Crystal	Space group	Case	Method	Remark	Result	experiment
ordered Cs₀.₅K₀.₅Cl	C2/m, monoclinic	-	DFT-LDA	-	V/N 28.5 Å^3/atom	-
Ga3AlP3As	R3m	neutral As vacancy, 32-atom cell, from the pure elements	revPBE	doubtful: it includes the strain energy of another functional's geometry	formation enthalpy 2.51 eV	-
ordered CdSe₀.₅Te₀.₅	R3m, rhombohedral	neutral Te on the Cd site (next to 3 Se and 1 Te), 28-atom cell	DFT (PBEsol)	-	average outward movement of the atoms coordinating the defect site 0.136 Å; maximum host-atom displacement Δr_max 0.229 Å	-
W₂MoGe₂Si₄	Imm2, orthorhombic	neutral missing Ge atom, 27-atom cell	DFT (PBE)	-	density of states N(E) averaged over approximately EF ± 0.4 eV 0.359 states/eV per atom	-
Sn₄Ge₄Te₉S₃	P1, triclinic	-	optB88-vdW	doubtful: it includes the strain energy of another functional's geometry	E_f -0.20 eV atom⁻¹	-
InAl₂As₃	P3m1, trigonal	Al-site Si (site 2 of 2), 1 in 8	hybrid DFT (HSE06)	doubtful	net spin magnetic moment per cell 0.000 μ_B; maximum spin magnetic moment on a single atom 0.000 μ_B	-
4Ha-NbSe₂	-	-	PBE+D3(BJ)	-	V/N 20.7 Å^3/atom	volume = 21.56 Å³/atom (diffraction)
NiAg(112̄0) surface	P6̄m2, hexagonal	6.7 Å film	DFT (r2SCAN)	-	work function 4.22 eV	-
CsAlS₂	Fd3̄m, cubic	-	DFT (PBE)	-	bulk elastic modulus 38 GPa	-
Ga₅AlN₆	Cm, monoclinic	neutral missing Ga atom (site 4 of 5), 36-atom cell	HSE06@PBE	-	theoretical maximum gap around the Fermi energy 1.314 eV; theoretical HOMO-LUMO gap 0.492 eV; net spin magnetic moment per cell 3 μ_B; maximum spin magnetic moment on a single atom 0.229 μ_B	-
NbWS₄	-	2D slab	DFT-LDA	-	density of states N(E) averaged over approximately EF ± 0.4 eV 0.441 states/eV per atom	-
TiN(001) surface	-	4.2 Å film	DFT (PBE)	-	surface energy σ 1.32 J/m2	-
HfSi4C5	I-4	neutral C interstitial, 40-atom cell, from the pure elements	DFT (PBEsol)	-	formation enthalpy 4.32 eV	-
KHgAs	P63/mmc	neutral K vacancy, 24-atom cell, from the pure elements	PBE+D3	doubtful: it includes the strain energy of another functional's geometry	formation enthalpy 2.37 eV	-
Se	P3₁21, trigonal	substitutional Bi, under +3% of biaxial strain in the (0001) plane, 1 in 27	PBE+D3(BJ)	-	lattice parameter a 4.183 Å; unit-cell edge length c 5.064 Å; avg. dopant–NN distance (2 neighbors) 2.751 Å; ΔV_atom/V_atom 0.292 %	-
ordered W₀.₅Mo₀.₅S₂	Pmma, orthorhombic	2D slab, 2 layers	HSE06@PBE	-	IP 5.56 eV	-